compound & symmetry & case & theory & remark & result & measured \\
\hline
Al2Ga2P2AsSb & Cm & - & DFT (PBEsol) & - & mean atomic volume 22.9 Å³/atom & - \\
GaAlInP3 & P3m1 & - & DFT (PBEsol) & - & electron band mass 0.12 m₀ & - \\
cubic perovskite PbZrO₃ & - & - & DFT-LDA & doubtful & reciprocal of the direction-averaged inverse hole effective mass 1.570 m₀ & - \\
Co3Ni4Cu & P2/m & - & DFT (PBE) & - & formation energy from the elements 0.05 eV per atom & - \\
W₆Ir₅Pt & No. 25 & at a pressure of 5 GPa & DFT (PBEsol) & - & mean atomic volume 14.6 Å³/atom & - \\
ScTaO₄ & No. 65 & - & MACE-MPA-0+D3(BJ) (machine-learned potential) & - & modulus of rigidity (Hill average) 88.99 GPa; Hill-averaged Young's modulus 232.2 GPa & - \\
Zr₂Co₂AsSb & No. 160 & - & DFT (PBE) & doubtful & reciprocal of the direction-averaged inverse hole effective mass 0.975 m₀ & - \\
δ′-NbN & P63/mmc & - & DFT (PBE) & - & density of states within about 0.2 eV of the Fermi energy 0.205 states/eV per atom; mean carrier speed at the Fermi energy 4.499 10⁵ m/s & - \\
NbAs & I41md & - & SevenNet-0 (machine-learned potential) & - & wavenumber of the lowest-lying optical phonon at the Brillouin zone centre (negative if imaginary) 107.3 cm⁻¹ & - \\
Ni₅CoSi₂Ge & No. 38 & - & DFT (PBEsol) & - & mean atomic volume 10.9 Å³/atom & - \\
ScNbO₄ & No. 115 & at a pressure of 5 GPa & PET-OMat-S (machine-learned potential) & - & mean atomic volume 10.7 Å³/atom & - \\
CuCo₅S₈ & No. 216 & biaxially strained by +1% in the (111) plane & DFT (PBEsol) & - & density of states within about 0.4 eV of the Fermi energy 0.564 states/eV per atom; E_strain 1.603 meV per atom; average in-plane stress (tensile positive) 1.896 GPa & - \\
double perovskite LiLa₂TaO₆ & - & biaxially strained by -1% in the (001) plane & PET-MAD-S 1.6 (machine-learned potential) & - & E_strain 1.218 meV per atom; average in-plane stress (tensile positive) -1.600 GPa & - \\
Ni & No. 229 & - & ADP (force field) & - & mean atomic volume 10.6 Å³/atom & Ni (Fm-3m): volume = 10.94 Å³/atom (diffraction) \\
Co & Im-3m & - & DFT (PBEsol) & - & net magnetic moment μ 1.73 μB per atom & saturation moment per atom = 1.41 μB (bcc) \\
WAl & No. 65 & - & DFT-LDA & - & mean atomic volume 14.8 Å³/atom & - \\
HfVS4 & - & sheet, +2% biaxial strain in its plane & RPBE & - & net magnetic moment μ 0.17 μB per atom & - \\
Mg₃P₂ & No. 164 & - & vdW-DF-C09 & - & theoretical band-gap energy 1.17 eV & Mg3P2 (Ia-3): band gap = 1.6 eV (approximate value) \\
K₂NaCl₃ & No. 164 & ordered P3m1 structure with 17% unlike-atom pairs & DFT (PBEsol) & doubtful: it includes the strain energy of another functional's geometry & formation energy from the elements -1.94 eV per atom & - \\
In3GaTe2Se2 & F222 & -1% uniaxial strain along [001] & r2SCAN meta-GGA & - & longest In–neighbour distance in the first coordination sphere 3.519 Å; average transverse strain 0.207 % & - \\
ordered Sn₀.₁Ge₀.₉ & No. 44 & - & r2SCAN meta-GGA & - & lattice parameter along the a axis 4.076 Å; lattice parameter b 20.39 Å; length of lattice vector c 5.766 Å; mass density 5.353 g/cc; ⟨dNN⟩ 2.473 Å & - \\
ordered AlP₀.₆As₀.₄ & No. 160 & same cell size and shape as Ga₅P₃As₂ & r2SCAN meta-GGA & - & reciprocal of the direction-averaged inverse hole effective mass 0.381 m₀ & - \\
ZrTi3Si3Ge & Pm & on the lattice of NbTi3Si3Ge & r2SCAN+SOC & - & density of states within about 0.2 eV of the Fermi energy 0.280 states/eV per atom & - \\
rutile VO2 & P42/mnm & - & TPSS & - & density of states within about 0.2 eV of the Fermi energy 0.491 states/eV per atom; spin polarisation in the vicinity of the Fermi level 99.60 %; highest spin moment of any atom 1.048 μ_B & - \\
PbZnSb₄O₁₂ & No. 162 & - & SevenNet-l3i5 (machine-learned potential) & - & formation energy from the elements -1.40 eV per atom & - \\
GeBi₂Te₄ & - & free-standing 2D crystal & r2SCAN meta-GGA & without LO-TO splitting & highest optical phonon frequency at Γ 154 cm⁻¹ & - \\
AgCu₄ & No. 12 & biaxially strained by -1% in the (100) plane & DFT (PBEsol) & - & density of states within about 0.2 eV of the Fermi energy 0.286 states/eV per atom; E_strain 1.655 meV per atom; average in-plane stress (tensile positive) -2.076 GPa & - \\
GaBSb₂ & No. 115 & - & DFT (PBEsol) & - & mass density 5.916 g/cc; ⟨dNN⟩ 2.401 Å; lattice parameter along the a axis 3.965 Å; length of lattice vector c 5.785 Å; mean bond length between the B site and its 4 nearest neighbours 2.342 Å & - \\
Fe₃Co₂Ni & No. 123 & - & r2SCAN meta-GGA & - & net magnetic moment μ 2.19 μB per atom & - \\
wurtzite-derived MgGeN₂ & - & - & DFT-LDA & - & mean atomic volume 11.5 Å³/atom & - \\
MoRh & P-6m2 & - & r2SCAN meta-GGA & - & density of states within about 0.2 eV of the Fermi energy 0.892 states/eV per atom; mean carrier speed at the Fermi energy 5.090 10⁵ m/s & - \\
Si₃C & No. 115 & - & LDA+SOC & - & density of states within about 0.2 eV of the Fermi energy 0.125 states/eV per atom & - \\